At the PET-MAD-S 1.6 (machine-learned potential) level, rhombohedral BaCu3Si [R3m, no. 160] (remark: doubtful: the cell isn't fully relaxed) shows a formation energy from the elements of -0.1 eV atom⁻¹. At the PET-OMat-S (machine-learned potential) level, tetragonal AgCuHgPbTe4 [I-4, no. 82] shows a formation energy from the elements of -0.1 eV atom⁻¹. At the PET-OMat-S (machine-learned potential) level, cubic Cr3Si [Pm-3n, no. 223] (-2.4% biaxial strain in the (110) plane) shows an E_strain of 21.20 meV/atom and a mean in-plane stress σ∥ (positive = tensile) of -12.85 GPa. At the DFT-PBEsol level, rhombohedral SnMo3Se8 [R-3, no. 148] shows a magnetic moment per atom of 0.2 μ_B/atom. According to DFT-HSE06, cubic Ba2InAsO6 [Fm-3m, no. 225] has a computed smallest direct gap of 1.774 eV. At the DFT-r2SCAN level, Pt2Ni2GeSi [P4mm] shows a formation energy from the elements of -0.5 eV atom⁻¹. At the HSEsol level, hexagonal Zr2S [P63/mmc, no. 194] shows a density of states within about 0.2 eV of the Fermi energy of 0.310 states/eV per atom. At the DFT-PBEsol level, CuAu-type CuInS2 (-1% biaxial strain in the (001) plane) shows a lowest optical-branch frequency at the BZ center (negative for an imaginary mode) of 65.14 cm^-1. According to DFT-PBEsol, tetragonal LaRu2GeP [I4mm, no. 107] has a lowest optical-branch frequency at the BZ center (negative for an imaginary mode) of 116.1 cm^-1, a ρph(300 K) in the ab plane of 42.15 uOhm cm, a 300 K lattice-scattering resistivity along c of 13.35 uOhm cm, an electron-phonon coupling strength λ of 0.377 and a mean free path of electrons at 300 K of 6.956 nm. According to DFT-r2SCAN, HfZrSi2 [Amm2] has a formation energy from the elements of -0.9 eV atom⁻¹. At the DFT-PBEsol level, orthorhombic Ti3CoIr2Al6 [Cmmm, no. 65] (remark: doubtful: it relaxed to a cell whose proportions differ from the given one's by over 8%) shows a computed bandgap of 0.0 eV. According to SCAN, rhombohedral Pb2CdSnSe4 [R3m, no. 160] (-1.6% uniaxial strain along [0001]) has a computed bandgap of 0.4 eV. According to HSE06+D3(BJ), trigonal NbMo3Se7Te [P3m1, no. 156] (at 4.5 GPa) has a computed bandgap of 0.0 eV. According to TM, BaCaSe6 [Amm2] has a volume of 30 Å^3/atom. According to PET-OMat-S (machine-learned potential), orthorhombic ordered GaAs0.25Sb0.75 [Pmm2, no. 25] has a volume of 28 Å^3/atom. According to DFT-HSE06, tetragonal SrZrRh2 [P4/mmm, no. 123] has a θD from elastic constants of 279.6 K. According to DSH, double perovskite LiBa2ReO6 has a computed smallest direct gap of 4.031 eV. At the PET-MAD-S 1.6 (machine-learned potential) level, monoclinic ordered Lu2S2Te0.5Se0.5 [C2/m, no. 12] (on the lattice of Y4S4TeSe) shows a lowest optical-branch frequency at the BZ center (negative for an imaginary mode) of 44.03 cm^-1. According to DFT-PBEsol, PbCdSn2Se4 [P2/m] (+0.75% uniaxial strain along [100]) has an E_strain of 0.223 meV/atom and a uniaxial stress (tension positive) of 0.368 GPa. According to DFT-HSE06, tetragonal ZrAlC2 [P4/mmm, no. 123] has an elastic modulus C13 of 113.1 GPa, an elastic modulus C33 of 266.2 GPa, an elastic modulus C44 of 69.74 GPa, a Poisson's ratio from the Hill-averaged bulk and shear moduli of 0.291, an isotropic aggregate VP of 7.864 km/s and a vt (polycrystal) of 4.269 km/s. At the r²SCAN+rVV10 level, HfPt2Se5Te [P3m1] (remark: doubtful: it includes the strain energy of another functional's geometry) shows a formation energy from the elements of -0.8 eV atom⁻¹. According to DFT-r2SCAN, cubic ordered Ba0.75Sr0.25O [Pm-3m, no. 221] has a volume of 20 Å^3/atom. At the WC level, cubic BaRaCaWO6 [F-43m, no. 216] shows a computed bandgap of 2.8 eV. According to HSEsol, tetragonal Mo2Ru [I4/mmm, no. 139] has a computed bandgap of 0.0 eV. At the DFT-r2SCAN level, tetragonal AgGaSiSe4 [I-4, no. 82] shows a lowest optical-branch frequency at the BZ center (negative for an imaginary mode) of 49.03 cm^-1, a one-third of the trace of the high-frequency dielectric tensor of 6.799, a directionally averaged long-wavelength refractive index of 2.607 and an optical birefringence (extraordinary minus ordinary) of -0.009. According to DFT (LDA), antiperovskite Mg3NAs has a formation energy from the elements of -0.8 eV atom⁻¹. At the MS-B86bl level, tetragonal Ti2VBi [P4/mmm, no. 123] shows a volume of 18 Å^3/atom. At the DFT-PBEsol level, LiIBr2 [R-3m] (remark: doubtful) shows a one-third of the trace of the high-frequency dielectric tensor of 5.132 and a directionally averaged long-wavelength refractive index of 2.265. According to DD-RSH-CAM, Li3VS2Se2 [Cmm2] has a computed bandgap of 4.4 eV. According to SevenNet-0 (machine-learned potential), rhombohedral K3RbZnAs2 [R3m, no. 160] has a formation energy from the elements of -0.5 eV atom⁻¹. At the PET-MAD-S 1.6 (machine-learned potential) level, orthorhombic Ba2AuCu [Amm2, no. 38] shows a shear modulus (VRH average) of 13.78 GPa, an aggregate Young's modulus Y (VRH) of 35.73 GPa, a Poisson's ratio from the Hill-averaged bulk and shear moduli of 0.297, an isotropic aggregate VP of 2.634 km/s, a vt (polycrystal) of 1.416 km/s and a θD from elastic constants of 147.7 K. According to rev-vdW-DF2, tetragonal KNi2Se2 [I4/mmm, no. 139] (at 8 GPa) has a computed bandgap of 0.0 eV. When KNi2Se2 (I4/mmm) at ambient pressure is measured, the band gap is 0 eV (a metal, no gap).